compound; symmetry; system; experimental value; method; remark; result
(11-20)-oriented ScAlSb2 surface; #160; 6.7 Å film; -; PBE; doubtful: the cell's symmetry or starting geometry may have kept it from a lower structure; "mean nearest-neighbour distance 2.721 Å; distance between the top and bottom atomic planes of the slab 4.934 Å; shortest interatomic distance 2.660 Å"
hexagonal GaTe; P63/mmc; sheet, 1 layer; -; r2SCAN; -; electron affinity χ 3.68 eV
ordered Ga0.6Al0.4P0.8As0.2; #8; neutral H interstitial defect (H_i), 30-atom cell; -; PBEsol; -; largest displacement of a host atom 0.932 Å
(001)-oriented calcium molybdate surface; #88; 8.3 Å film; bulk CaMoO4 (tetragonal scheelite, I41/a): band gap 4.5 eV (single crystal, optical absorption); HSE06; -; theoretical minimum vertical band gap 4.872 eV